DFT results

We ran DFT (PBEsol) on Y-site Zr in gamma-yttrium disilicate [P2_1/c] (25% Zr substitution) (remark: doubtful) and found that its max. atomic spin moment ms is 0.636 Bohr magnetons.

When the (110) face of TlMoCs2F6 [Fm-3m] (d_slab = 10.1 Å) is calculated with DFT-LDA, the max. atomic spin moment ms is 2.487 Bohr magnetons.

As measured, BaMnO3 (P63/mmc) has an ordered moment of 1.31 μB (for Mn, 1.7 K, neutron powder diffraction). When 2H-barium manganite [P6_3/mmc] is calculated with r2SCAN meta-GGA (remark: not the ground state), the max. atomic spin moment ms is 2.800 Bohr magnetons.

We ran r2SCAN meta-GGA on the (110) face of AlNiMnSi [F-43m] (d_slab = 4.0 Å) and found that its max. atomic spin moment ms is 3.469 Bohr magnetons.

When an ultrathin sheet of ZnMnPCl [R3m] (2L) is calculated with DFT-LDA (remark: not the ground state), the max. atomic spin moment ms is 4.147 Bohr magnetons.

Experimentally, MnGeO3 (R-3) has an ordered moment of 4.6 μB (for Mn, 4.2 K, time-of-flight neutron powder diffraction). When ilmenite-type MnGeO3 [R-3] is calculated with DFT (PBEsol), the max. atomic spin moment ms is 4.377 Bohr magnetons.

When CrLiSSe [R3m] is calculated with DFT (PBE), the max. atomic spin moment ms is 2.778 Bohr magnetons.

When an ultrathin sheet of NiO8ICl [R3] (number of layers: 1) is calculated with DFT-LDA, the max. atomic spin moment ms is 1.528 Bohr magnetons.

We ran DFT (PBE) on a neutral missing Sb atom in a sheet of BiSbSeTe2 (35 atoms per supercell) and found that its max. atomic spin moment ms is 0.046 Bohr magnetons.

We ran DFT-LDA on a neutral missing In atom (site 5 of 5) in ordered InP0.4As0.6 [Cm] (30 atoms per supercell) and found that its max. atomic spin moment ms is 0.264 Bohr magnetons.

When VWO4 [P-6m2] is calculated with HSEsol, the max. atomic spin moment ms is 0.836 Bohr magnetons.

When FeCl3 (R-3) is measured, the ordered moment is 4.3 μB (for Fe, 4.2 K, neutron diffraction). When molysite (FeCl3) [R-3] is calculated with rVV10 (remark: not the ground state), the max. atomic spin moment ms is 3.811 Bohr magnetons.

We ran optB88-vdW on the (001) face of NbNiO4 [P2/c] (d_slab = 9.9 Å) and found that its max. atomic spin moment ms is 0.746 Bohr magnetons.

We ran DFT (PBE) on the (110) face of zircon-type gadolinium vanadate (d_slab = 7.7 Å) and found that its max. atomic spin moment ms is 6.775 Bohr magnetons.

When a neutral missing Si atom (site 4 of 4) in ordered Sn0.5Ge0.5Si2N4 [Pm] (28 atoms per supercell) is calculated with DFT (PBE) (remark: doubtful), the max. atomic spin moment ms is 0.678 Bohr magnetons.

We ran DFT (PBEsol) on Si substituting for Ga in a sheet of GaAlTe2 (under -0.8% of biaxial strain in its plane, 1 in 9) and found that its max. atomic spin moment ms is 0.065 Bohr magnetons.

We ran DFT (PBE) on the (11-20) face of FeScLa2O6 [P-6m2] (d_slab = 3.8 Å) (remark: not the ground state) and found that its max. atomic spin moment ms is 2.306 Bohr magnetons.

When the (11-20) face of NiMgO2 [R-3m] (d_slab = 6.0 Å) is calculated with DFT (PBEsol), the max. atomic spin moment ms is 1.332 Bohr magnetons.

As measured, Mn2V2O7 (alpha, triclinic, P-1) has an ordered moment of 5.19 μB (single crystal, for Mn, 4 K, single-crystal neutron diffraction refinement). We ran PBE+U on beta-manganese pyrovanadate (remark: not the ground state) and found that its max. atomic spin moment ms is 4.575 Bohr magnetons.

When a neutral missing Si atom (site 1 of 2) in silica (SiO2) [P-1] (36 atoms per supercell) is calculated with LAK (remark: doubtful: differences from other cells or methods may come from unequal k-meshes, smearings or other settings), the max. atomic spin moment ms is 0.866 Bohr magnetons.

We ran r2SCAN meta-GGA on the (0001) face of CuMgO3 [R-3] (d_slab = 4.6 Å) and found that its max. atomic spin moment ms is 0.533 Bohr magnetons.

When vanadium dioxide (VO2) [Pnma] is calculated with PBE+U, the max. atomic spin moment ms is 1.141 Bohr magnetons.

We ran optB88-vdW on a neutral H interstitial defect in cubic lithium sulfide (48 atoms per supercell) (remark: doubtful: differences from other cells or methods may come from unequal k-meshes, smearings or other settings) and found that its max. atomic spin moment ms is 0.271 Bohr magnetons.

We ran DFT (PBE) on MnCoSn2O6 [R3] (remark: not the ground state) and found that its max. atomic spin moment ms is 4.407 Bohr magnetons and its alloy formation enthalpy from the R3c parent compounds MnSnO3 and CoSnO3 is 6.085 meV/atom.